Computed values

Al2Cu2Pd2TiHf in No. 115 | HSE06 | calculated energy gap: 0.00 eV
Pd3Se(100) surface in No. 63, d_slab = 3.8 Å | TM | calculated energy gap: 0.00 eV
Ni8P(100) surface in No. 139, d_slab = 10.9 Å | HSE06 | calculated energy gap: 0.00 eV
Sr2OTe in No. 63 | PBEsol | calculated energy gap: 1.44 eV
ZrTe5 in Cmcm | sX-LDA | calculated energy gap: 0.00 eV [lab value: band gap 0.01 eV (orthorhombic Cmcm, single crystal, 2 K, magneto-optical transmission)]
AgHf6Sb2, slab model of the (10-10) surface, film thickness ~13 Å, plane indexed on the ordered lattice, Sc replacing the outermost Hf atoms | HSE06 | calculated energy gap: 0.00 eV
ZrCrCN in No. 160 | HSE12s (remark: not the ground state) | calculated energy gap: 0.00 eV
GaBNP in C2/m, sheet, 1 layer | r²SCAN+D3(BJ)-ATM | calculated energy gap: 1.66 eV
Y5RuIr4 in P4/mmm, (110) surface, 4.8 Å film | HSE12s | calculated energy gap: 0.00 eV
AlInPSb in No. 9 | HISS+SOC | calculated energy gap: 1.90 eV
PdRb2H4(100) surface in No. 136, d_slab = 11.6 Å | HSE06 | calculated energy gap: 4.06 eV
PdZr2Ge2(100) surface in No. 127, d_slab = 13.2 Å | v2-sregTM | calculated energy gap: 0.00 eV
TaHfSe2Te2 in No. 8 | HSE06+D3(BJ) | calculated energy gap: 0.00 eV
K6O2Se in P-31m, (11-20) surface, 10.3 Å film | r²SCAN+D3(BJ)-ATM | calculated energy gap: 1.01 eV
SnZnYb(10-10) surface in No. 186, d_slab = 11.9 Å | HSE06 | calculated energy gap: 0.00 eV [lab value: bulk SnZnYb (P63mc): band gap 0 eV (metallic, no gap)]
PtTl2Cl5Br(100) surface in No. 107, d_slab = 10.4 Å | PBEsol | calculated energy gap: 1.37 eV
La2GdO3, slab model of the (10-10) surface, film thickness ~9 Å, plane indexed on the ordered lattice, Y replacing the outermost La atoms | HSEsol | calculated energy gap: 0.00 eV
Pd6Zn2B in Fm-3m, (111) surface, 9.1 Å film | r²SCAN+D3(BJ)-ATM | calculated energy gap: 0.00 eV
ZnCaAs(100) surface in No. 12, d_slab = 9.8 Å | HSE06 | calculated energy gap: 0.00 eV
AlAg2Mn2S6(010) surface in No. 12, d_slab = 5.1 Å | HSE06 | calculated energy gap: 0.00 eV
PdLaMgSi2(100) surface in No. 119, d_slab = 8.3 Å | HSE06 | calculated energy gap: 0.00 eV
W2Co4Si3Ge in No. 38 | r2SCAN | calculated energy gap: 0.00 eV
Ra2TlTaO6 in Fm-3m, (110) surface, 9.0 Å film | r2SCAN | calculated energy gap: 0.60 eV
IrB3(11-20) surface in No. 194, d_slab = 7.3 Å | r²SCAN+SOC | calculated energy gap: 0.00 eV